Simulation summary

We ran PET-MAD-S 1.6+D3(BJ) (machine-learned potential) on H2ILa [P-3m1] (remark: without LO-TO splitting) and found that its ω_max(Γ) is 1025 1/cm. When wurtzite MgSe [P63mc] (-2.4% biaxial strain in the (10-10) plane) is calculated with DFT (LDA), the average volume per atom is 25 A^3/atom. We ran WC on CuMgTiZn [F-43m] and found that its average volume per atom is 15 A^3/atom. When ScNiCoIn [F-43m] is calculated with GAM, the Debye temperature from elastic constants is 414.9 K. When AgPt2Zr [I4/mmm] is calculated with PET-OMat-S (machine-learned potential), the incompressibility is 179 GPa. We ran hybrid DFT (HSE06) on copper aluminum diselenide (CuAlSe2) [P42/m] and found that its a-axis length is 6.103 Å, its unit cell dimension c is 6.180 Å, its crystal density is 3.585 g cm⁻³, its mean nearest-neighbor separation is 2.323 Å, its minimum first-shell distance around Se is 2.292 Å and its largest Se–ligand distance in the first coordination shell is 2.416 Å. Measurements on CuAlSe2 (chalcopyrite, I-42d) find a density of 4.7 g/cm³. We ran PET-OMat-S (machine-learned potential) on ZnTe [F-43m] (+2.4% uniaxial strain along [001]) and found that its average volume per atom is 30 A^3/atom. Experimentally, unstrained ZnTe (F-43m) has a volume of 28.22 Å³/atom (diffraction). When NaNbS3 [R-3] is calculated with SevenNet-0+D3(BJ) (machine-learned potential), the average volume per atom is 22 A^3/atom. We ran SCAN+rVV10 on FeAuNi [I4mm] and found that its density of states N(E) averaged over approximately EF ± 0.2 eV is 0.731 states/eV per atom, its avg. Fermi velocity vF is 3.791 10⁵ m/s, its spin polarisation in the vicinity of the Fermi level is -67.72 % and its largest atomic spin magnetic moment is 3.091 μB. We ran DFT (LDA) on Hg3Se5TeZn3 [P3m1] (remark: doubtful: it includes the strain energy of another functional's geometry) and found that its formation energy is -0.3 eV atom⁻¹. When CuMnZn6 [P4/mmm] (biaxially strained by +1% in the (001) plane) is calculated with DFT (r2SCAN) (remark: doubtful), the strain energy is 0.781 meV/atom. We ran DFT (r2SCAN) on CO8Si3 [P1] and found that its incompressibility is 64 GPa. We ran DFT (r2SCAN) on In2N5Sc2Y [R-3m] and found that its electron effective mass is 0.62 m₀. When lithium disulfide (LiS) [P-1] is calculated with PET-OMat-S (machine-learned potential), the average volume per atom is 18 A^3/atom. We ran WC on InLa2Si [Amm2] and found that its density of states N(E) averaged over approximately EF ± 0.2 eV is 1.011 states/eV per atom, its avg. Fermi velocity vF is 2.307 10⁵ m/s, its unscreened plasma energy averaged over polarisation directions is 2.647 eV and its directionally averaged resistivity–mean free path product is 20.08 10⁻¹⁶ Ω m². We ran hybrid DFT (HSE06) on C3CdN6Zn2 [C2/m] and found that its theoretical energy gap is 3.5 eV. When MoN3Nb2 [Cm] is calculated with hybrid DFT (HSE06), the theoretical energy gap is 0.0 eV. When Nb2Ru [P-3m1] (using the Hf2Ru cell parameters) is calculated with DFT (r2SCAN), the min. optical phonon freq. at Γ (imag. as negative) is 122.2 1/cm. When In3Ti4 [P6/mmm] is calculated with PET-MAD-S 1.6 (machine-learned potential), the c44 is 90.22 GPa, the Hill-averaged Poisson ratio is 0.195, the isotropic aggregate VP is 5.638 km/s, the transverse wave speed cT in a polycrystalline solid is 3.470 km/s and the Debye temperature from elastic constants is 428.9 K. When CuAl2-type NiTa2 (biaxially strained by +1.5% in the (001) plane) is calculated with DFT (r2SCAN), the average volume per atom is 16 A^3/atom. Experimentally, unstrained NiTa2 (I4/mcm) has a volume of 15.55 Å³/atom (diffraction). When LiAl2NbO6 [R3] is calculated with DFT (PBEsol), the formation energy is -2.8 eV atom⁻¹. We ran DFT (PBEsol) on Ag4MgTi [Cmmm] and found that its min. optical phonon freq. at Γ (imag. as negative) is 18.11 1/cm. We ran PET-OMat-S (machine-learned potential) on HfTiNbSn [P4mm] and found that its min. optical phonon freq. at Γ (imag. as negative) is 119.0 1/cm. When Ca4O3Te [Pm-3m] is calculated with PBEsol0 (remark: doubtful: it includes the strain energy of another functional's geometry), the mixing energy relative to CaO and CaTe in the Fm-3m structure is 740.1 meV/atom. We ran PET-OMat-S (machine-learned potential) on NiAu2CuSn2 [Immm] (at 4 GPa) and found that its average volume per atom is 18 A^3/atom. We ran DFT (LDA) on CaGe3S4 [Pm] (biaxially strained by +2.4% in the (010) plane) (remark: doubtful: the cells may differ in a second way, such as a distortion that only some of them made, so their differences needn't come from the stated change) and found that its average volume per atom is 20 A^3/atom. We ran DFT (r2SCAN) on C2CuNa [P4/mmm] (under uniaxial strain of +0.5% in the [100] direction) (remark: doubtful) and found that its average high-frequency dielectric constant is 4.533 and its long-wavelength index of refraction (isotropic average) is 2.129. When bromellite (beryllium oxide) (under uniaxial strain of -2.25% in the [0001] direction) is calculated with PET-OMAD-S (machine-learned potential), the strain energy is 4.926 meV/atom and the applied uniaxial stress (σ > 0 for tension) is -10.02 GPa. When B11 CuTi (biaxially strained by -3% in the (110) plane) is calculated with DFT (r2SCAN), the theoretical energy gap is 0.0 eV. When Ga2In2Se3Te [Cm] (biaxially strained by -1% in the (100) plane) is calculated with r2SCAN+rVV10, the theoretical direct gap Eg,dir is 1.052 eV. We ran BLYP on HgMg2Pb [Fm-3m] and found that its isotropic shear modulus μ (Hill approximation) is 4.10 GPa, its Hill Young's modulus EH is 11.79 GPa, its c11 is 47.99 GPa, its c12 is 24.55 GPa, its c44 is 1.65 GPa and its Hill-averaged Poisson ratio is 0.439. When KLiMgTe2 [I-4m2] is calculated with hybrid DFT (HSE06), the average volume per atom is 31 A^3/atom.